## cubic perovskite SrHfO3, at a pressure of 5 GPa
RPBE results
atomic volume: 14.1 Å³/atom

## tetragonal Pt3Fe5 (P4mm, #99), at a pressure of 12 GPa
DFT (PBEsol) results
atomic volume: 12.1 Å³/atom

## palmierite-type Ba3Nb2O8
PET-OMAD-S (machine-learned potential) results
atomic volume: 17.1 Å³/atom
expt.: volume = 17.29 Å³/atom (diffraction)

## hexagonal Au2AlSn (P-6m2, #187)
DFT-LDA results
atomic volume: 19.9 Å³/atom